First-principles data

According to r2SCAN+D3(BJ), Cl on the Se site (Cl_{Se}) in Sb2S2Se in R3m (substituted fraction x = 1/7) has a lattice parameter along the a axis of 3.978 angstrom, a lattice parameter c of 28.13 angstrom, a mean dopant–neighbour distance over the 3 closest atoms of 2.986 angstrom and a relative change in volume per atom of 2.523 %. At the HSE06 level, a (100) slab of MnB in Cmcm (d_slab = 7.3 Å) shows an electronic density of states near the Fermi level (within about 0.2 eV) of 0.324 states/eV per atom, a degree of spin polarisation around E_F of 8.56 % and a largest on-site spin moment of 3.794 Bohr magnetons. At the GGA-PBEsol level, a (100) slab of InAl4P2As3 in Imm2 (d_slab = 4.0 Å) shows a CBM depth below vacuum of 3.70 eV. According to HSE06, Hg on the In site (Hg_{In}) in Sc4InAlN6 in P3m1 (substituted fraction x = 1/4) (remark: doubtful) has a net μ_spin per cell of 0.000 Bohr magnetons and a largest on-site spin moment of 0.002 Bohr magnetons. According to DD-RSH-CAM, P on the O site (P_{O}) (3-fold site) in Hf3TiO8 in P-43m (substituted fraction x = 1/16) has a calculated widest gap in the density of states around E_F of 2.406 eV, a calculated highest occupied to lowest unoccupied eigenvalue gap of 2.406 eV, a net μ_spin per cell of 1 Bohr magnetons and a largest on-site spin moment of 0.309 Bohr magnetons. According to LDA, Cr on the Cu site (Cr_{Cu}) in anti-ReO3 Cu3N (dopant: Cr, 8.33%) (remark: doubtful: the moment doesn't fit the electron count, so bands are partly filled on this k-mesh) has a net μ_spin per cell of 3.618 Bohr magnetons and a largest on-site spin moment of 2.727 Bohr magnetons. According to HSE06, a (100) slab of Ta5Mo2 in I4/mmm (d_slab = 4.8 Å) has a calculated band-gap energy of 0.00 eV. At the LDA level, a (100) slab of ZrIr2In in I4/mmm (d_slab = 4.3 Å) shows a calculated band-gap energy of 0.00 eV. At the PET-OMat-S (machine-learned potential) level, ScCu5 in F-43m shows an enthalpy of formation of -0.16 eV/atom. According to MACE-MPA-0 (machine-learned potential), CsRb3C4O4 in Amm2 has a maximum phonon frequency at Γ (simulation cell) of 1931 cm-1. According to HSE06, Sb on the Te site (Sb_{Te}) in Na5CuO2Te in P4/mmm (substituted fraction x = 1/4) has a calculated widest gap in the density of states around E_F of 1.572 eV, a calculated highest occupied to lowest unoccupied eigenvalue gap of 0.000 eV, a net μ_spin per cell of 1 Bohr magnetons and a largest on-site spin moment of 0.516 Bohr magnetons. According to HSE06, Hf7TiMo6 in Pm has an electronic density of states near the Fermi level (within about 0.4 eV) of 0.842 states/eV per atom. According to HSE06, Y2O3 in C2/m has a bulk modulus B of 151 GPa. Experiment gives Y2O3 (Ia-3) a bulk modulus of 145 GPa. At the GGA-PBEsol level, Mn3Sn2 in R-3m (remark: not the ground state) shows a c13 of 54.86 GPa, a c33 of 216.9 GPa, a c44 of 47.32 GPa, a largest on-site spin moment of 1.365 Bohr magnetons, a Poisson's ratio (Voigt–Reuss–Hill average) of 0.315 and an aggregate compressional wave velocity V_P of 4.629 km/s. Experiment gives Mn3Sn2 (Pnma) an ordered moment of 3 μB (powder, for Mn, neutron diffraction at low temperature). At the HSE06 level, Rh substituting for Si in chalcopyrite ZnSiP2 in I-42d (1 in 8) shows a calculated widest gap in the density of states around E_F of 0.511 eV, a calculated highest occupied to lowest unoccupied eigenvalue gap of 0.000 eV, a net μ_spin per cell of 1 Bohr magnetons and a largest on-site spin moment of 0.416 Bohr magnetons. In experiments on undoped ZnSiP2 (I-42d), the band gap is 2.13 eV (77 K, pseudodirect or indirect, weak, E perpendicular to c, possibly defect-related, absorption). At the GGA-PBEsol level, a (10-10) slab of 4H-SiC (d_slab = 5.3 Å, hydrogen termination) shows an IP of 5.08 eV. According to r2SCAN+SOC, a neutral Mo vacancy in Mo3S3I in R-3 (28-atom cell) has an electronic density of states near the Fermi level (within about 0.4 eV) of 0.399 states/eV per atom. At the BLYP level, Au on the Pt site (Au_{Pt}) (next to 8 Pt and 4 Zn) in Pt5Pd2Zn in I4/mmm (substituted fraction x = 1/25) shows an electronic density of states near the Fermi level (within about 0.4 eV) of 0.998 states/eV per atom. According to GGA-PBEsol, BaBi2As in C2/m has an average volume per atom of 33.3 A^3/atom. According to LDA, a neutral Ge interstitial in La3AgAl3Ge2 in P31m (27-atom cell) has an electronic density of states near the Fermi level (within about 0.4 eV) of 0.414 states/eV per atom. At the r²SCAN level, a (110) slab of TiVZn4 in P4/mmm (d_slab = 9.6 Å) (remark: doubtful: the cell isn't fully relaxed) shows a workfunction of 4.15 eV. According to r²SCAN, Cr on the Fe site (Cr_{Fe}) in FePd3 in P6_3/mmc (substituted fraction x = 1/6) has an electronic density of states near the Fermi level (within about 0.4 eV) of 0.802 states/eV per atom, a degree of spin polarisation around E_F of -15.65 %, a net μ_spin per cell of 25.49 Bohr magnetons and a largest on-site spin moment of 3.580 Bohr magnetons. According to B1WC, a substitutional Ir dopant (Ir_{Si}) in Si (substituted fraction x = 1/54) has a largest on-site spin moment of 0.011 Bohr magnetons. According to HSE06, La on the Ba site (La_{Ba}) in BaH2Sn2O4 in P2_1/m (substituted fraction x = 1/4) (remark: doubtful: the moment doesn't fit the electron count, so bands are partly filled on this k-mesh) has a calculated widest gap in the density of states around E_F of 2.062 eV, a calculated highest occupied to lowest unoccupied eigenvalue gap of 0.000 eV, a net μ_spin per cell of 0.750 Bohr magnetons and a largest on-site spin moment of 0.052 Bohr magnetons. At the HSE06 level, Cu on the Zn site (Cu_{Zn}) (3-fold site) in Y2Zn5Si in P2_1/m (substituted fraction x = 1/20) shows an energy of substitution of 0.19 eV. According to LDA, the (110) surface of FeRhPd in P4/nmm (7.6 Å film) has a net magnetic moment μ of 1.11 μ_B/atom. At the GGA-PBEsol level, Se on the Sb site (Se_{Sb}) in Zn2Sn2P3Sb in C2 (substituted fraction x = 1/4) shows an energy of substitution of -0.34 eV. At the r²SCAN level, Sn on the Te site (Sn_{Te}) in Cu2ZnGeTe4 in I-42m (substituted fraction x = 1/16) shows a lattice parameter along the a axis of 6.013 angstrom, a lattice parameter c of 12.03 angstrom, a mean dopant–neighbour distance over the 4 closest atoms of 2.623 angstrom and a relative change in volume per atom of -0.134 %. According to GGA-PBEsol, a neutral Cs monovacancy (V_{Cs}) in CsH6AsC2Se2 in C2/c (48-site supercell, all Δμ = 0 relative to the elemental phases) has a formation energy of 3.87 eV. At the vdW-DF2 level, a (10-10) slab of Mg3RuPd2Sn3 in P-62m (d_slab = 13.1 Å) (remark: doubtful: it includes the strain energy of another functional's geometry) shows a surface energy of 0.60 J m-2. According to r²SCAN, the (100) surface of HfTiTa2Ge2 in I4mm (3.8 Å film) has a workfunction of 3.93 eV. At the GGA-PBEsol level, Cr on the Si site (Cr_{Si}) in pyrochlore-type In2Si2O7 (substituted fraction x = 1/8) shows a net μ_spin per cell of 2 Bohr magnetons and a largest on-site spin moment of 1.739 Bohr magnetons.